Calculated properties

AuCuSn$_{2}$(10$\bar{1}$0) slab in P$\bar{3}$m1, 14.7 Å slab by r²SCAN+rVV10+SOC => calculated band gap E$_{g}$ 0.00 eV
TiBrCl(100) slab in P4/nmm, 8.8 Å slab by DFT-LDA => specific surface energy 0.30 J m⁻²
In4GaSb2As3 in Cm by SCAN (remark: doubtful: it includes the strain energy of another functional's geometry) => E$_{mix}$ (ref. In$_{4}$GaAs$_{5}$ and In$_{4}$GaSb$_{5}$, both Imm2) 23.96 meV/atom
FeRu in Fd$\bar{3}$m by optB88-vdW (remark: not the ground state) => magnetic moment per atom 0.92 μB/atom
Zr$_{3}$MoC$_{4}$(010) slab in C2/m, 6.5 Å slab by r²SCAN+rVV10 => D(E) averaged from about 0.2 eV below to about 0.2 eV above E$_{F}$ 0.338 states/eV per atom
CrTiN$_{2}$ in R$\bar{3}$m, W$_{\mathrm{Ti}}$, sublattice concentration 1/7 by DFT-LDA => D(E) averaged from about 0.4 eV below to about 0.4 eV above E$_{F}$ 0.579 states/eV per atom, spin polarization ratio near the Fermi energy 9.50 %, total spin moment m$_{s}$ of the cell 13.28 Bohr magnetons, highest spin magnetic moment among all atomic sites 2.055 Bohr magnetons
MgAg$_{6}$Zn in P4/mmm, Cd$_{\mathrm{Mg}}$, sublattice concentration 1/4 by r2SCAN meta-GGA => lattice parameter along the a axis 4.096 angstrom, unit cell dimension c 8.122 angstrom, average distance from the dopant site to its 12 nearest neighbors 2.927 angstrom, change in average atomic volume 0.414 %
YSc$_{4}$N$_{5}$ in R$\bar{3}$m, C$_{\mathrm{N}}$ (site 1 of 3), sublattice concentration 1/15 by HSE03 (remark: doubtful) => total spin moment m$_{s}$ of the cell 0.000 Bohr magnetons, highest spin magnetic moment among all atomic sites 0.000 Bohr magnetons
hcp silver in P6$_{3}$/mmc by WC+SOC => D(E) averaged from about 0.2 eV below to about 0.2 eV above E$_{F}$ 0.292 states/eV per atom, average band velocity magnitude at E$_{F}$ 13.03 10⁵ m/s
InGaAlSb3 in P3m1 by PET-OMAD-S+D3(BJ) (machine-learned potential) (remark: without LO-TO splitting) => highest-frequency Γ mode without LO–TO splitting 321 cm^-1
calcium chloride in R$\bar{3}$m, freestanding sheet, 3-layer slab by rev-vdW-DF2 => ionisation energy 8.08 eV
MnGa$_{4}$ in R$\bar{3}$m, Sn$_{\mathrm{Ga}}$, sublattice concentration 1/24 by GGA-PBEsol => D(E) averaged from about 0.4 eV below to about 0.4 eV above E$_{F}$ 0.391 states/eV per atom, total spin moment m$_{s}$ of the cell 0.000 Bohr magnetons, highest spin magnetic moment among all atomic sites 1.177 Bohr magnetons
AgBiS2 in R-3m by GGA-PBE => calculated max. energy gap near E$_{F}$ 0.398 eV, calculated occupied-unoccupied gap 0.398 eV [expt.: AgBiS2 (alloy, Fm-3m): band gap = 0.98 eV (295 K, UV-Vis-NIR absorption)]
WSeTe, freestanding sheet by HSE06@PBE (remark: doubtful) => ionisation energy 5.45 eV
MgCo$_{6}$Ge$_{6}$ in P6/mmm by GGA-PBEsol => lattice parameter along the a axis 4.993 angstrom, unit cell dimension c 7.626 angstrom, density 8.206 g cm⁻³, mean nearest-neighbor separation 2.417 angstrom, avg. distance from Ge to its 6 NNs 2.448 angstrom [expt.: a = 5.071, c = 7.745 Å (diffraction)]
Co$_{2}$NiSi$_{6}$ in P$\bar{3}$m1, V$_{\mathrm{Ni}}^{×}$, cell size N$_{atoms}$ = 36 by GGA-PBE => D(E) averaged from about 0.4 eV below to about 0.4 eV above E$_{F}$ 0.280 states/eV per atom
SiC7 in P-43m by MACE-MPA-0 (machine-learned potential) => VRH shear modulus G 207.4 GPa, Hill-averaged Young's modulus 494.8 GPa, alloy formation energy referenced to the Fd$\bar{3}$m phases of carbon and silicon 500.9 meV/atom, Poisson's ratio ν$_{H}$ in the Hill approximation 0.193, empirically predicted hardness H$_{V}$ 31.32 GPa, polycrystalline longitudinal elastic wave velocity v$_{l}$ 12.64 km/s
In$_{3}$AlGa$_{2}$As$_{3}$Sb$_{3}$ in P31m by r2SCAN meta-GGA => D(E) averaged from about 0.4 eV below to about 0.4 eV above E$_{F}$ 0.078 states/eV per atom
Ga2NP in P3m1, (11-20) surface, 7.0 Å film by GGA-PBE => CBM depth below vacuum 4.16 eV
Ga$_{5}$As$_{3}$Sb$_{2}$ in C2 by PET-OMAD-S+D3(BJ) (machine-learned potential) => V/N 24.0 Å³/atom
M'-yttrium tantalate(010) slab, 10.8 Å slab by DFT-LDA => CBM depth below vacuum 3.80 eV
MgCd2ZnS4 in I-4 by PW91 => calculated band gap E$_{g}$ 1.84 eV
AgCdSb3 in I4mm, sheet, 2 layers by DFT-LDA => cleaving energy 0.50 J m⁻²
In$_{2}$PAs(11$\bar{2}$0) slab in R$\bar{3}$m, 7.8 Å slab by PET-OMat-S (machine-learned potential) => specific surface energy 0.46 J m⁻²